GaAlAsSb in P3m1; PBE0; calculated band-gap energy 1.32 eV
Al2SeS, ultrathin sheet, in-plane εxx = εyy = +1%; PBE; calculated band-gap energy 1.99 eV
PbSi2C3 in P3m1, pressurized to 6 GPa; HSE06@PBE; calculated band-gap energy 1.12 eV
zinc germanium nitride (ZnGeN2) in R-3m, biaxially strained by +0.5% in the (10-10) plane; HSE06@PBE; calculated band-gap energy 1.77 eV [experiment: unstrained ZnGeN2 (orthorhombic, Pna21): band gap 3.3 eV]
HfSSe in P3m1; GW (G0W0@PBEsol); calculated band-gap energy 1.23 eV
copper gallium oxide (CuGaO2) in R3m, biaxially strained by +2.4% in the (10-10) plane; revPBE; calculated band-gap energy 0.00 eV [experiment: unstrained CuGaO2 (delafossite): optical gap 3.6 eV (direct absorption edge)]
CuBS2 in I-42d, +0.5% biaxial strain in the (001) plane; LDA; calculated band-gap energy 1.60 eV [experiment: CuBS2 (I-42d): optical gap 3.61 eV (at an unstated temperature, by diffuse reflectance, on a powder)]
TlGaSSe in R3m; r²SCAN; calculated band-gap energy 0.15 eV
gallium phosphide (GaP); HSEsol; calculated band-gap energy 2.17 eV [experiment: band gap 2.25 eV (zincblende, 300 K)]
Bi4S3Te3 in C2/m; PBE0; calculated band-gap energy 0.95 eV [experiment: Bi2Te1.5S1.5 (alloy, R-3m): band gap 0.2 eV (ARPES at 10-80 K)]
MgOsP2 in R3m; revPBE; calculated band-gap energy 0.00 eV
orthorhombic stannous fluoride, -2% [100] uniaxial strain; rev-vdW-DF2; calculated band-gap energy 3.41 eV
Ta5WN6 in P-31m; LDA; calculated band-gap energy 0.00 eV
AsAlO3 in R3m, at 3 GPa; PBE; calculated band-gap energy 3.71 eV
AuAlSe2 in Pmn2_1, -1.2% [100] uniaxial strain; LDA; calculated band-gap energy 0.24 eV
Na4Ag4SeSTe2 in I4mm, biaxially strained by +3.6% in the (001) plane; HSE06@PBE; calculated band-gap energy 0.95 eV
cotunnite hafnium oxide, biaxially strained by -2% in the (010) plane; LDA; calculated band-gap energy 3.66 eV [experiment: unstrained HfO2 (phase not stated): band gap 5.68 eV]
zirconia (ZrO2) in Pca2_1; r²SCAN+rVV10; calculated band-gap energy 4.40 eV [experiment: ZrO2 (P21/c): band gap 5.5 eV]
Cu2PbSnTe5 in P3m1; LDA; calculated band-gap energy 0.00 eV
olivine-type Mg2SnS4, +2.4% strain along [010], no Poisson relaxation; HSE06@PBE; calculated band-gap energy 3.05 eV [experiment: unstrained Mg2SnS4 (orthorhombic, Pnma): band gap 2.05 eV (approximate)]
MgGa2SiO6 in P-6m2; PBE; calculated band-gap energy 0.51 eV
NaScSe2 in R-3m; HSE06; calculated band-gap energy 2.15 eV
Cs2ClI in R-3m; r²SCAN; calculated band-gap energy 4.47 eV
AuCu3Sn4 in Pmma, +1% biaxial strain in the (001) plane; PBEsol; calculated band-gap energy 0.00 eV
K2BrI in P4/mmm, shear strain of +4.5% between the [100] and [001] directions; HSE06@PBE; calculated band-gap energy 4.00 eV
MoSSe in P3m1; HSE06@PBE; calculated band-gap energy 0.98 eV [experiment: MoSSe (P3m1): optical gap 1.68 eV (film, 1 layer, photoluminescence)]
Hf2TiVO8 in C2/m, biaxially strained by -0.8% in the (001) plane; PBE; calculated band-gap energy 0.00 eV
Ge3Si3N8 in P-6; PBE; calculated band-gap energy 3.25 eV
TaMo3 in I4/mmm; PBE; calculated band-gap energy 0.00 eV
NiCuIn3 in P3m1, -1.5% [1-100] uniaxial strain; LDA; calculated band-gap energy 0.00 eV
HgCdSTe in R3m, pressurized to 1 GPa; RPBE; calculated band-gap energy 0.00 eV
ScVSn2 in Pmn2_1, ferromagnetic order; r²SCAN; calculated band-gap energy 0.00 eV